Compound & Space group & Case & lab value & Functional & Remark & Total magnetic moment per atom [μB/atom] \\
\hline
FePtNi & P3m1 & ε$_{biax}$ = -0.5% in the (0001) plane & - & DFT (PBEsol) & - & 1.25 \\
RuCoNi$_2$Al$_5$ & Pmm2 & pressure: 8 GPa & - & DFT (PBEsol) & doubtful & 0.15 \\
MoFe & Cmme & -1% uniaxial strain along [100] & - & DFT (PBE) & - & 1.05 \\
Bi2FeInO6 & R3 & - & - & LDA+U & - & 0.50 \\
TiReS$_2$Se$_2$ & P$\bar{6}$m2 & ε$_{biax}$ = -2.25% in the (0001) plane & - & PBE+D3(BJ) & doubtful & 0.03 \\
Co$_3$Fe & C2/m & - & - & DFT (PBE) & - & 1.88 \\
Ba2OsAlO6 & Fm-3m & - & - & DFT-LDA & not the ground state & 0.11 \\
Fe$_3$MnPtNi & P4mm & ε$_{biax}$ = -1.5% in the (001) plane & - & DFT (PBEsol) & doubtful & 0.99 \\
Mn$_6$InSn & P$\bar{6}$m2 & - & - & SCAN & not the ground state & 2.37 \\
MoAsF & P-6m2 & - & - & rVV10 & - & 0.12 \\
KNaCr2Se4 & C2/m & spins ferromagnetic & - & SCAN & - & 0.75 \\
PdPtNi$_2$ & Cmmm & keeping the FePtNi$_2$ lattice & - & LDA (VWN) & - & 0.36 \\
bcc Fe & Im-3m & - & saturation moment per atom = 2.2 μB (bcc) & AM05 & - & 2.10 \\
Co$_2$NiPt & I4/mmm & keeping the Co$_2$NiCu lattice & - & LDA (VWN) & - & 1.02 \\
CoSnS$_3$ & R3c & FM ordering & - & DFT (PBE) & - & 0.19 \\
Cu3MnF6 & R-3 & - & - & r2SCAN meta-GGA & - & 0.10 \\